Relaxed structures from a DFT study of interstitial Al in BN (P63/mmc)

They can include metastable forms and reference structures, such as a clean host or a free molecule. Learned potentials proposed many of the starting structures, and made any amorphous part.

A periodic cell (AlB48N48, charge -2, net moment 1 μB), relaxed in r2SCAN+rVV10 with forces of up to 0.19 eV/Å left:
97
Lattice="3.7508 -6.4965 6.5286 -7.5016 0 6.5286 -5.001 -8.662 0" pbc="T T T"
N -3.753 -3.611 1.74
B -3.781 -9.29 1.831
B -1.255 -5.065 1.779
N -1.258 -3.621 1.804
B -2.506 -2.897 1.802
N -2.505 -5.786 1.921
B -3.759 -5.045 1.914
B -0.004 -2.886 1.863
N -2.524 -1.461 1.866
B -4.921 -7.215 2.029
N -5 -5.733 2.027
N -6.251 -7.963 2.09
B -2.49 -7.223 2.119
N -0.025 -1.472 2.081
B -1.277 -0.755 2.053
N -3.699 -7.929 2.676
B -3.741 -7.948 4.414
B -5.016 -1.437 4.732
B -2.516 -10.116 4.847
N -8.766 -9.378 4.844
N -3.753 -9.404 4.836
N -1.255 -9.387 4.811
B -8.754 -7.932 4.807
N -5.013 -7.213 4.83
N -2.484 -7.208 4.842
B -6.262 -3.608 4.818
N -5.012 -2.88 4.836
B -3.748 -12.301 4.91
N -2.493 -11.567 4.862
B -7.507 -10.099 4.936
B -4.989 -10.109 4.92
N -6.257 -9.383 4.947
B -6.243 -7.93 4.913
B -1.249 -7.931 4.858
N -7.513 -7.212 4.944
N 0.011 -7.224 4.851
B -7.509 -5.77 4.905
B -5.008 -5.788 4.903
B -2.496 -5.784 4.929
B 0.018 -5.772 4.898
N 1.253 -5.065 4.877
N -6.262 -5.045 4.939
N -3.756 -5.049 4.927
B -3.758 -3.609 4.925
N -5 -11.559 4.991
N -1.247 -5.052 4.975
B -1.248 -3.611 4.991
N -2.508 -2.883 4.967
Al -1.265 -14.77 6.706
B -3.746 -9.389 8.041
N -6.263 -7.949 8.036
N -3.753 -7.946 7.982
B -5.008 -7.22 8.012
B -2.503 -7.225 7.993
N -5.006 -5.774 8.012
N -2.495 -5.778 8.003
B -3.755 -5.052 8.032
N -6.243 -12.281 8.08
B -7.501 -11.554 8.077
B -4.986 -11.564 8.118
N -7.505 -10.111 8.116
N -4.996 -10.117 8.065
N -2.498 -10.111 8.141
B -6.253 -9.392 8.063
N -1.249 -7.946 8.07
B -1.238 -5.064 8.076
B -6.253 -5.05 8.135
N -3.755 -3.604 8.065
B -1.248 -9.389 8.152
B -7.513 -7.226 8.172
B -0.002 -7.231 8.211
N -7.506 -5.782 8.192
N 0.014 -5.786 8.191
N -6.256 -3.608 8.213
B -5.008 -2.866 8.185
B -3.732 -13.734 8.345
N -3.737 -12.287 8.25
B -2.483 -11.55 8.318
N -10.01 -10.096 8.285
B -8.766 -9.395 8.255
N -8.764 -7.943 8.339
N -5.029 -7.259 10.903
B -7.49 -14.416 10.972
N -8.726 -13.697 10.965
B -3.782 -7.952 10.998
N -2.507 -7.219 11.024
N -6.236 -13.708 11.141
B -8.751 -12.28 11.182
B -6.253 -12.267 11.238
N -7.5 -11.548 11.225
N -6.26 -9.394 11.222
N -3.755 -9.389 11.19
B -6.249 -7.943 11.153
N -5.007 -11.546 11.349
B -7.513 -10.105 11.281
B -5.01 -10.105 11.255
B -4.95 -5.843 11.495

A periodic cell (AlB48N48, net moment 1 μB), relaxed in r2SCAN+rVV10 with forces of up to 0.16 eV/Å left:
97
Lattice="3.7508 -6.4965 6.5286 -7.5016 0 6.5286 -5.001 -8.662 0" pbc="T T T"
Al -0.04 -0.026 0.022
B -1.255 -5.052 1.722
N -3.751 -3.614 1.708
N -2.501 -5.778 1.831
B -3.749 -5.052 1.823
N -1.247 -3.605 1.77
B -2.504 -2.888 1.781
N -5.002 -5.768 1.927
B 0.005 -2.889 1.853
N -2.514 -1.452 1.864
B -2.499 -7.219 1.956
B -1.263 -0.728 1.959
B -3.725 -9.387 2.098
N -6.255 -7.925 2.123
B -4.994 -7.197 2.138
N 0.014 -1.452 2.103
N -3.727 -7.928 2.262
N 1.244 -5.047 4.645
B -5.001 -1.445 4.673
B -3.752 -12.272 4.825
N -2.498 -11.552 4.833
N -8.762 -9.381 4.841
B -8.758 -7.935 4.833
N 0.011 -7.216 4.76
B 0 -5.772 4.779
B -6.253 -3.61 4.769
N -5.004 -2.884 4.79
B -2.494 -10.107 4.949
N -1.244 -9.382 4.909
B -1.237 -7.935 4.914
B -7.509 -5.771 4.906
N -1.245 -5.053 4.925
N -6.257 -5.048 4.92
B -3.754 -3.608 4.917
N -4.997 -11.552 4.971
B -7.509 -10.103 4.953
B -5.001 -10.106 5.024
N -6.257 -9.384 5.033
N -3.745 -9.387 5.042
B -6.256 -7.938 5.023
B -3.745 -7.938 5.042
N -7.509 -7.215 4.962
N -2.488 -7.218 5.02
B -5.003 -5.77 4.992
B -2.495 -5.775 4.983
N -3.749 -5.051 4.978
B -1.249 -3.609 4.957
N -2.503 -2.886 4.956
N -5.002 -7.215 5.05
N -6.263 -7.939 8.034
N -3.753 -7.94 8.001
B -5.009 -7.217 8.008
B -2.497 -7.22 8.029
N -5.006 -5.768 8.009
N -2.497 -5.774 8.019
B -3.751 -5.048 8.026
N -6.248 -12.271 8.099
B -7.501 -11.548 8.096
B -4.998 -11.548 8.137
N -7.507 -10.104 8.127
N -5.001 -10.105 8.074
N -2.496 -10.112 8.131
B -6.256 -9.383 8.069
B -3.747 -9.386 8.059
B -1.246 -9.384 8.148
N -1.244 -7.941 8.094
B -7.513 -7.219 8.138
N -7.509 -5.772 8.144
B -1.244 -5.054 8.102
B -6.258 -5.049 8.102
N -3.754 -3.602 8.08
B 0.004 -7.223 8.232
N 0.009 -5.775 8.22
N -6.254 -3.604 8.218
B -5.001 -2.883 8.226
N -3.75 -12.273 8.263
B -2.498 -11.549 8.282
B -8.751 -9.383 8.273
N -8.759 -7.939 8.292
B -3.75 -13.711 8.382
N -9.994 -10.109 8.405
N -5.021 -7.224 10.796
N -8.763 -13.701 10.947
B -3.757 -7.959 10.909
N -2.495 -7.232 10.929
B -5.025 -5.765 10.946
B -7.495 -14.431 11.082
N -3.748 -9.387 11.122
B -6.251 -7.938 11.1
N -6.247 -13.709 11.209
B -8.756 -12.265 11.2
B -5.001 -10.102 11.229
N -6.25 -9.378 11.223
B -6.251 -12.27 11.282
N -7.504 -11.549 11.286
N -5.004 -11.541 11.347
B -7.499 -10.102 11.332

A periodic cell (AlB48N48, charge -1), relaxed in r2SCAN+rVV10 with forces of up to 0.21 eV/Å left:
97
Lattice="3.7508 -6.4965 6.5286 -7.5016 0 6.5286 -5.001 -8.662 0" pbc="T T T"
B -3.768 -5.036 1.469
N -6.269 -7.926 1.619
N -3.763 -7.917 1.644
B -5.016 -7.205 1.588
B -2.513 -7.195 1.636
N -2.518 -5.75 1.587
B -1.266 -5.028 1.646
B -2.53 -2.87 1.551
N -2.531 -1.428 1.564
B -3.766 -9.364 1.716
N -1.281 -3.588 1.671
B -0.021 -2.864 1.7
N -0.02 -1.42 1.701
B -1.27 -0.708 1.653
N -3.703 -9.366 4.6
B -2.487 -10.094 4.662
N -1.215 -9.385 4.67
B -3.719 -7.943 4.667
B -1.228 -7.937 4.702
N -2.466 -7.196 4.656
N -2.479 -11.551 4.808
N -4.973 -7.218 4.838
N 0.022 -7.22 4.819
B -4.991 -5.77 4.849
B -2.473 -5.752 4.793
N -3.728 -5.043 4.845
B -6.271 -3.564 4.762
B 0.018 -5.771 4.874
N -6.242 -5.057 4.896
N 1.269 -5.055 4.898
N -1.217 -5.033 4.901
B -3.742 -12.257 4.965
B -8.728 -7.957 4.997
B -6.221 -7.957 4.997
N -7.484 -7.227 4.956
B -7.475 -5.784 4.951
B -3.723 -3.597 5.02
N -8.717 -9.391 5.077
B -1.186 -3.575 5.092
N -4.971 -2.89 5.076
N -2.462 -2.885 5.138
B -4.965 -1.465 5.091
N -6.242 -0.749 5.069
N -4.94 -11.536 5.232
B -7.432 -10.094 5.153
N -6.201 -9.361 5.231
N -7.528 -2.896 5.351
B -4.802 -9.987 5.512
B -4.041 -9.515 7.142
N -2.559 -10.127 7.543
B -1.281 -9.388 7.681
N -3.797 -7.981 7.75
B -2.518 -11.562 7.841
N -1.276 -7.936 7.75
B -2.538 -7.218 7.782
N -0.034 -10.09 7.912
N -1.267 -12.26 7.976
B -5.02 -7.211 8.001
B -0.029 -7.212 7.983
N -2.528 -5.782 8.003
B -3.769 -13.709 8.122
N -3.766 -12.263 8.082
N -5.016 -5.769 8.105
N -0.024 -5.771 8.09
B -1.275 -5.057 8.108
B -3.769 -5.042 8.103
N -6.271 -12.277 8.247
B -5.023 -11.561 8.224
N -10.012 -10.087 8.23
B -8.763 -9.364 8.236
N -8.761 -7.918 8.201
N -6.258 -7.93 8.186
B -7.51 -7.198 8.192
N -7.515 -5.754 8.19
B -6.264 -5.03 8.19
N -3.765 -3.601 8.219
B -5.019 -2.87 8.232
B -7.518 -11.54 8.256
N -7.509 -10.093 8.292
B -6.261 -9.375 8.282
N -6.27 -3.59 8.254
N -4.986 -10.103 8.354
Al -3.346 -9.436 9.237
N -8.737 -13.734 11.431
B -8.745 -12.284 11.363
B -6.237 -12.29 11.445
N -7.487 -11.565 11.371
B -7.488 -10.117 11.356
B -7.49 -14.464 11.49
N -6.24 -13.736 11.463
N -4.992 -11.561 11.522
N -6.25 -9.396 11.532
B -6.245 -7.951 11.489
B -4.992 -5.784 11.46
N -4.995 -7.228 11.571
B -5.001 -10.117 11.69
B -3.753 -7.96 11.729

A periodic cell (AlB100N100, charge -1), relaxed in r2SCAN+rVV10:
201
Lattice="12.5026 0 0 6.2513 10.8276 0 0 0 13.0573" pbc="T T T"
N 3.739 0.733 1.642
N 6.239 0.733 1.59
N 8.739 0.733 1.635
B 4.984 1.452 1.595
B 7.487 1.454 1.605
N 4.988 2.9 1.598
N 7.489 2.899 1.607
B 3.736 3.619 1.625
B 6.236 3.62 1.601
B 8.738 3.621 1.629
N 3.738 5.066 1.616
N 6.239 5.066 1.613
N 8.739 5.066 1.628
N 11.239 5.065 1.642
N 13.74 5.066 1.645
B 4.987 5.788 1.623
B 7.488 5.789 1.63
B 9.989 5.788 1.633
B 12.49 5.787 1.637
B 14.99 5.787 1.631
N 4.989 7.232 1.643
N 9.989 7.231 1.628
N 12.49 7.23 1.615
N 14.991 7.231 1.623
B 8.739 7.957 1.65
B 11.239 7.955 1.615
B 13.74 7.953 1.616
B 16.241 7.954 1.645
N 11.24 9.396 1.605
N 13.74 9.396 1.608
B 9.988 10.122 1.634
B 12.488 10.118 1.598
B 14.99 10.117 1.635
N 1.234 0.732 1.702
N 11.238 0.734 1.71
B 2.487 1.452 1.676
B 9.989 1.455 1.672
B 12.492 1.454 1.722
N 2.487 2.902 1.662
N 9.989 2.899 1.656
N 12.488 2.9 1.699
B 11.24 3.62 1.672
B 13.74 3.619 1.675
N 7.489 7.232 1.65
B 6.239 7.955 1.669
N 6.238 9.397 1.701
N 8.739 9.397 1.663
N 16.24 9.396 1.66
B 7.489 10.121 1.703
B 17.491 10.118 1.698
B 3.77 0.728 4.636
N 5.045 1.437 4.619
N 2.548 1.45 4.606
N 3.788 3.616 4.642
B 6.285 0.712 4.723
B 2.538 2.869 4.658
B 5.032 2.881 4.652
N 6.283 3.602 4.745
B 3.783 5.052 4.748
N 7.539 1.431 4.801
B 7.53 2.875 4.802
N 13.787 3.598 4.839
B 6.277 5.046 4.805
B 13.781 5.035 4.83
N 5.033 5.778 4.815
N 15.031 5.769 4.804
N 11.275 7.928 4.837
B 11.269 9.377 4.786
N 10.028 10.101 4.787
N 12.531 10.094 4.771
B 8.794 0.714 4.901
B 10.032 2.874 4.93
N 8.777 3.597 4.873
N 11.278 3.6 4.921
B 8.774 5.041 4.866
B 11.275 5.038 4.873
N 7.525 5.766 4.868
N 10.023 5.763 4.866
N 12.527 5.763 4.864
B 5.039 7.226 4.906
B 7.527 7.216 4.92
B 10.019 7.211 4.853
B 12.525 7.206 4.851
B 15.035 7.213 4.864
N 8.775 7.935 4.899
N 13.779 7.929 4.865
N 16.285 7.938 4.928
B 13.783 9.375 4.851
N 15.036 10.096 4.922
N 10.042 1.434 4.978
B 12.536 2.865 4.992
N 6.287 7.949 4.975
B 8.767 9.395 4.97
B 16.3 9.387 4.995
B 11.325 0.735 5.122
B 6.322 9.411 5.128
N 17.544 10.106 5.13
N 12.551 1.464 5.235
N 7.566 10.116 5.251
B 1.448 0.836 5.519
B 2.213 1.308 7.141
N 3.7 0.691 7.534
B 4.978 1.435 7.641
N 4.983 2.888 7.718
N 2.458 2.839 7.782
B 3.72 3.6 7.766
B 9.99 10.084 7.826
N 6.227 0.731 7.854
B 6.234 3.611 7.924
N 11.246 9.387 7.94
B 7.481 1.454 8.008
N 7.485 2.897 8.025
B 13.736 3.608 8.024
N 3.733 5.039 7.957
N 6.237 5.053 8.04
B 4.985 5.771 8.049
B 12.494 10.115 7.953
B 8.739 3.618 8.132
N 8.743 5.061 8.143
N 13.747 5.053 8.08
B 7.49 5.778 8.126
B 12.497 5.783 8.137
B 14.996 5.778 8.051
N 9.997 7.226 8.122
N 12.5 7.228 8.125
N 14.997 7.223 8.128
B 8.745 7.944 8.139
B 11.247 7.947 8.075
B 13.748 7.953 8.119
N 8.745 9.388 8.091
N 13.743 9.399 8.092
N 8.734 0.737 8.153
B 9.988 1.456 8.239
N 9.992 2.899 8.216
N 12.498 2.891 8.22
B 11.245 3.619 8.212
N 11.247 5.062 8.17
B 9.996 5.784 8.153
N 4.989 7.215 8.161
N 7.493 7.221 8.184
B 6.24 7.938 8.217
B 16.246 7.948 8.177
N 16.243 9.394 8.241
B 7.488 10.092 8.248
B 14.993 10.12 8.163
N 11.242 0.732 8.336
B 12.493 1.448 8.321
N 6.241 9.381 8.304
B 17.494 10.113 8.304
N 1.27 0.722 8.362
Al 2.908 1.375 9.23
B 3.723 0.769 11.208
B 6.262 0.719 11.45
N 8.778 3.596 11.438
B 8.776 5.039 11.43
B 11.274 5.039 11.45
N 5.021 5.755 11.437
N 7.526 5.762 11.431
N 10.025 5.76 11.42
N 12.524 5.762 11.439
B 5.024 7.2 11.437
B 10.026 7.208 11.422
B 12.521 7.209 11.407
B 15.023 7.2 11.422
N 11.273 7.93 11.405
N 13.775 7.926 11.396
N 16.274 7.922 11.426
B 11.258 9.386 11.393
B 13.767 9.374 11.396
N 10.017 10.096 11.394
N 12.524 10.096 11.377
N 15.026 10.089 11.43
B 8.773 0.707 11.452
N 5.037 1.44 11.506
N 7.529 1.431 11.457
N 10.024 1.429 11.482
B 5.032 2.861 11.534
B 7.526 2.872 11.459
B 10.024 2.872 11.47
N 6.28 3.599 11.482
N 11.273 3.596 11.495
B 3.77 5.026 11.482
B 6.276 5.037 11.452
B 13.771 5.039 11.508
N 15.024 5.756 11.46
B 7.528 7.207 11.452
N 6.273 7.925 11.453
N 8.775 7.927 11.456
B 6.279 9.372 11.511
B 8.787 9.38 11.483
B 16.275 9.367 11.451
N 17.525 10.088 11.509
B 11.271 0.706 11.553
B 12.517 2.873 11.613
N 3.767 3.584 11.559
N 13.765 3.602 11.636
N 7.523 10.097 11.563
B 1.267 0.715 11.744
N 12.509 1.431 11.664
B 2.509 2.869 11.739
N 2.491 1.441 11.856

A periodic cell (AlB48N48, charge -3), relaxed in r2SCAN+rVV10 with forces of up to 0.25 eV/Å left:
97
Lattice="3.7508 -6.4965 6.5286 -7.5016 0 6.5286 -5.001 -8.662 0" pbc="T T T"
B -3.772 -5.042 1.513
B -2.553 -2.875 1.544
B -2.501 -7.194 1.636
N -4.992 -5.793 1.562
N -2.512 -5.75 1.595
B -1.263 -5.023 1.617
N -1.286 -3.584 1.613
B -0.021 -2.862 1.628
N -2.541 -1.437 1.589
N -0.016 -1.427 1.648
B -3.759 -9.367 1.663
N -6.252 -7.956 1.712
N -3.748 -7.927 1.653
B -5.006 -7.226 1.668
B -1.272 -0.723 1.668
B -6.259 -3.578 4.516
B -2.486 -10.093 4.698
N -3.697 -9.368 4.679
N -1.213 -9.383 4.728
N -2.466 -7.209 4.735
B -3.747 -12.264 4.798
N -2.474 -11.554 4.75
B -3.716 -7.954 4.777
B -1.227 -7.939 4.775
B -2.477 -5.765 4.785
B 0.021 -5.774 4.842
N -1.22 -5.053 4.799
N 1.274 -5.061 4.837
N -3.724 -5.05 4.807
N -4.969 -11.557 4.851
N -4.965 -7.227 4.939
N 0.022 -7.22 4.878
B -4.989 -5.777 4.888
N -6.227 -5.071 4.897
B -3.726 -3.593 4.904
B -1.199 -3.591 4.87
N -4.956 -2.876 4.938
N -2.464 -2.884 4.948
B -7.446 -10.095 5.007
N -8.722 -9.38 4.999
B -6.222 -7.96 5.006
B -8.721 -7.944 4.988
N -7.479 -7.221 4.997
B -7.459 -5.773 4.959
B -4.965 -1.462 5.004
N -6.226 -9.375 5.076
N -7.522 -2.868 5.158
B -4.884 -10.073 5.394
B -4.402 -10.209 7.071
N -2.603 -10.207 7.583
B -1.354 -9.401 7.772
N -6.247 -12.241 7.95
N -0.061 -10.096 7.937
N -1.315 -7.941 7.946
B -2.509 -11.612 8.003
B -4.93 -11.495 7.96
N -2.507 -5.71 8.033
B -1.255 -4.996 8.016
B -7.475 -11.512 8.053
N -10.005 -10.069 8.137
B -0.05 -7.213 8.062
N -0.022 -5.774 8.128
B -3.754 -4.992 8.096
N -6.264 -3.565 8.149
N -3.751 -3.554 8.087
B -5.006 -2.847 8.115
N -7.496 -10.058 8.157
B -8.744 -9.35 8.156
N -8.746 -7.903 8.187
B -7.486 -7.177 8.241
B -2.535 -7.144 8.19
N -7.508 -5.731 8.186
N -5.008 -5.707 8.179
B -6.256 -5.002 8.153
B -3.755 -13.721 8.267
N -3.713 -12.319 8.323
B -6.237 -9.336 8.37
N -6.24 -7.877 8.389
B -4.971 -7.144 8.409
N -5.049 -10.1 8.588
N -3.717 -7.767 8.629
Al -3.408 -9.5 9.196
N -8.732 -13.721 11.434
B -8.738 -12.273 11.35
B -6.223 -12.274 11.446
N -7.479 -11.555 11.379
B -7.483 -10.108 11.392
B -7.481 -14.449 11.487
N -6.232 -13.72 11.468
N -4.983 -11.549 11.523
B -6.239 -7.941 11.537
B -4.987 -5.776 11.47
B -4.99 -10.1 11.626
N -6.251 -9.385 11.569
N -4.997 -7.208 11.623
N -2.482 -7.223 11.572
B -3.746 -7.942 11.666

A periodic cell (AlB100N100, charge -3), relaxed in r2SCAN+rVV10:
201
Lattice="12.5026 0 0 6.2513 10.8276 0 0 0 13.0573" pbc="T T T"
Al 12.238 0.16 0.298
N 12.496 7.223 1.625
B 11.24 7.947 1.64
N 6.254 0.718 1.668
B 4.994 1.436 1.732
B 7.522 1.43 1.687
N 5.007 2.883 1.723
N 7.516 2.88 1.671
B 6.262 3.602 1.693
B 8.775 3.599 1.689
N 6.258 5.05 1.725
N 3.757 5.05 1.725
N 8.756 5.053 1.67
N 11.255 5.059 1.69
N 13.757 5.061 1.73
B 7.505 5.784 1.736
B 10.004 5.784 1.67
B 12.503 5.779 1.679
B 15.004 5.774 1.723
N 9.988 7.231 1.665
N 14.999 7.211 1.725
B 13.751 7.938 1.675
N 11.235 9.39 1.664
N 13.749 9.38 1.684
B 12.496 10.1 1.668
N 8.772 0.709 1.76
N 10.023 2.877 1.764
B 3.75 3.603 1.772
B 11.279 3.607 1.803
B 5.007 5.779 1.772
B 8.734 7.977 1.784
N 8.709 9.409 1.821
B 9.962 10.104 1.782
B 15.02 10.084 1.794
N 3.737 0.728 1.853
B 10.043 1.42 1.857
N 2.505 2.887 1.916
B 13.751 3.622 1.886
N 5.005 7.215 1.914
N 7.491 7.227 1.858
B 16.243 7.937 1.88
N 16.237 9.354 1.948
B 12.593 1.434 1.999
N 12.52 2.92 1.958
B 17.56 10.034 2.001
B 7.392 10.169 1.996
N 11.281 0.705 2.1
B 2.502 1.448 2.127
B 6.249 7.936 2.128
N 1.304 0.759 2.688
N 6.248 9.319 2.689
B 1.272 0.722 4.422
B 6.263 9.367 4.421
N 12.5 1.448 4.831
N 7.519 10.097 4.779
N 17.498 10.107 4.831
B 3.747 0.73 4.946
B 11.271 0.712 4.885
N 2.526 1.457 4.872
B 2.508 2.876 4.949
B 12.503 2.863 4.912
N 13.758 3.608 4.939
B 13.756 5.043 4.945
N 12.505 5.774 4.94
B 5.016 7.22 4.947
B 7.494 7.22 4.945
B 9.995 7.223 4.943
B 12.504 7.219 4.929
B 15.013 7.222 4.942
N 6.254 7.913 4.871
N 8.753 7.934 4.942
N 11.255 7.94 4.932
N 13.755 7.941 4.936
N 16.257 7.938 4.937
B 8.725 9.401 4.891
B 11.245 9.39 4.941
B 16.275 9.397 4.909
N 10.008 10.11 4.942
B 6.255 0.725 4.981
B 8.762 0.722 4.987
N 5.011 1.447 5.005
N 7.505 1.444 4.985
N 10.003 1.444 4.997
B 5.006 2.888 5.005
B 7.506 2.886 4.988
B 10.009 2.88 4.989
N 3.76 3.612 5.018
N 6.257 3.608 4.997
N 8.755 3.607 4.989
N 11.252 3.61 4.986
B 11.254 5.047 4.961
B 3.755 5.051 5.004
B 6.254 5.052 5.003
B 8.754 5.05 4.984
N 5.003 5.767 5.016
N 7.506 5.766 5.002
N 10.005 5.773 4.961
N 15.006 5.775 4.967
B 13.758 9.388 4.955
N 12.505 10.108 4.955
N 15.003 10.107 4.982
N 1.252 0.723 8.002
N 11.252 0.725 8.027
B 12.502 1.442 8.035
B 6.251 7.949 8.046
N 6.253 9.385 7.999
N 8.754 9.384 8.044
N 16.251 9.384 8.046
B 7.5 10.109 7.982
B 17.506 10.111 8.031
N 3.752 0.723 8.095
N 8.754 0.722 8.14
B 2.495 1.441 8.05
B 10.01 1.441 8.115
N 2.5 2.888 8.095
N 10.004 2.889 8.143
N 12.502 2.892 8.053
B 3.747 3.608 8.142
B 11.255 3.607 8.11
B 13.75 3.607 8.086
N 11.253 5.055 8.147
N 13.752 5.054 8.127
B 5 5.78 8.139
B 7.501 5.78 8.15
B 12.503 5.776 8.141
B 15.001 5.776 8.133
N 5.001 7.221 8.089
N 7.502 7.22 8.093
N 10.002 7.221 8.142
N 15.003 7.219 8.123
B 8.751 7.945 8.086
B 11.252 7.942 8.145
B 13.754 7.941 8.138
B 16.254 7.946 8.081
N 11.254 9.386 8.142
N 13.754 9.384 8.142
B 10 10.106 8.087
B 15.008 10.107 8.105
N 6.253 0.723 8.177
B 5 1.443 8.152
B 7.507 1.443 8.182
N 5.001 2.889 8.177
N 7.503 2.889 8.201
B 6.252 3.61 8.191
B 8.756 3.609 8.183
N 3.75 5.053 8.152
N 6.25 5.055 8.175
N 8.752 5.056 8.178
B 10.004 5.777 8.16
N 12.502 7.22 8.153
B 12.504 10.106 8.157
N 12.523 1.48 10.905
N 17.482 10.071 10.905
B 1.245 0.754 11.01
B 6.221 9.373 11.01
B 12.508 2.879 11.144
B 16.265 9.383 11.147
N 7.489 10.113 11.068
N 2.511 1.454 11.162
N 6.247 7.926 11.159
B 3.743 0.73 11.318
N 10.001 1.443 11.343
B 2.498 2.892 11.275
N 11.254 3.607 11.328
N 13.757 3.62 11.252
B 4.996 7.219 11.273
B 7.491 7.221 11.312
N 8.74 7.948 11.343
N 16.245 7.93 11.254
B 8.729 9.397 11.263
N 9.991 10.112 11.346
N 15.007 10.102 11.333
B 6.253 0.727 11.446
B 8.774 0.73 11.367
N 4.997 1.446 11.426
N 7.5 1.445 11.432
B 4.996 2.89 11.438
B 10.004 2.863 11.366
N 3.748 3.613 11.407
N 8.748 3.61 11.429
B 8.748 5.049 11.438
B 11.25 5.041 11.403
B 3.746 5.056 11.413
B 6.246 5.055 11.434
B 13.748 5.052 11.368
N 4.996 5.776 11.403
N 7.497 5.776 11.418
N 9.997 5.777 11.437
N 12.497 5.779 11.401
N 14.998 5.776 11.406
B 9.991 7.223 11.421
B 12.497 7.222 11.429
B 15.001 7.221 11.371
N 11.243 7.945 11.436
N 13.747 7.942 11.405
B 11.243 9.391 11.425
B 13.761 9.392 11.409
N 12.498 10.109 11.445
B 11.319 0.684 11.491
B 7.502 2.886 11.454
N 6.246 3.612 11.469
